Calculated properties

Within PET-OMat-S (machine-learned potential), TiPtGe2 [Pmc21] (-1.5% uniaxial strain along [010]) (remark: doubtful: it relaxed to a cell whose proportions differ from the given one's by over 8%) is found to have a mean atomic volume of 17.1 Å^3/atom.
monoclinic Al6CuRu2 [C2/c] was studied in HSE06 hybrid DFT, where its N(E) within ~0.4 eV of EF equals 0.390 states/eV per atom.
TiMoCo6 [P-6m2] (-1% biaxial strain in the (0001) plane) was studied in r2SCAN meta-GGA, where its a-axis length equals 4.988 Å, its unit cell dimension c equals 4.080 Å, its volumetric mass density equals 9.397 g/cc, its mean nearest-neighbor separation equals 2.421 Å, its shortest Mo–X distance (X in the first shell) equals 2.495 Å and its distance from Mo to its farthest first-shell neighbor equals 2.525 Å.
tetragonal CoCuPd4W2 [P4/mmm] was studied in DFT (PBEsol), where its mean atomic volume equals 13.9 Å^3/atom.
Within MACE-MPA-0+D3(BJ) (machine-learned potential), tetragonal GeHgK2Se4 [I-42m] is found to have a stiffness matrix element C44 of 5.43 GPa, a Poisson's ratio from the Hill-averaged bulk and shear moduli of 0.325, a vL (polycrystal) of 2.784 km/s, an isotropic aggregate VS of 1.418 km/s and a Debye temperature from elastic constants of 157.0 K.
tetragonal Al2CuMo [P4/mmm] was studied in rSCAN, where its mean atomic volume equals 13.9 Å^3/atom.
cubic CrTl [Fd-3m] was studied in r2SCAN+rVV10, where its N(E) within ~0.2 eV of EF equals 0.457 states/eV per atom, its average Fermi velocity equals 7.706 10⁵ m/s and its largest on-site spin moment equals 4.223 μB.
Within LAK, ScZrP2 [R-3m] (+2.4% uniaxial strain along [0001]) is found to have a N(E) within ~0.2 eV of EF of 0.369 states/eV per atom and an average Fermi velocity of 6.491 10⁵ m/s.
cubic Al4Hf4NiPd7 [P-43m] was studied in MGGAC, where its N(E) within ~0.4 eV of EF equals 0.545 states/eV per atom.
ZnScAlTe4 [I-4] was studied in PET-OMAD-S (machine-learned potential), where its Hill shear modulus equals 8.44 GPa, its Young's modulus (Voigt–Reuss–Hill average) equals 22.77 GPa, its stiffness matrix element C11 equals 34.03 GPa, its stiffness matrix element C12 equals 16.70 GPa, its stiffness matrix element C13 equals 23.47 GPa and its stiffness matrix element C33 equals 32.96 GPa.
tetragonal Co3CuPt4 [P4/mmm] was studied in r2SCAN+rVV10, where its net spin moment equals 0.95 μB per atom.
Within DFT-LDA, trigonal In2Mg2S3Te2 [P-3m1] is found to have a calculated VBM–CBM gap of 1.04 eV.
LiFeHfSnO6 [R3] was studied in r2SCAN+rVV10 (remark: not the ground state), where its net spin moment equals 0.50 μB per atom.
Within DFT-LDA, tetragonal BaFeNiO5Y [P4mm] (remark: doubtful: it includes the strain energy of another functional's geometry) is found to have a formation energy of -2.42 eV per atom.
Within r2SCAN+D3(BJ), C7H12Cl6N6O6 [C2] (at 3 GPa) is found to have a mean atomic volume of 10.4 Å^3/atom. In experiments on C7H12Cl6N6O6 (C2) at ambient pressure, the volume is 12.30 Å³/atom (295 K, diffraction).
rhombohedral AlCd2O8Sc3 [R-3m] (with the lattice vectors of Zn2Sc3AlO8) was studied in r2SCAN meta-GGA, where its directionally averaged hole effective mass (harmonic mean) equals 0.949 m_e.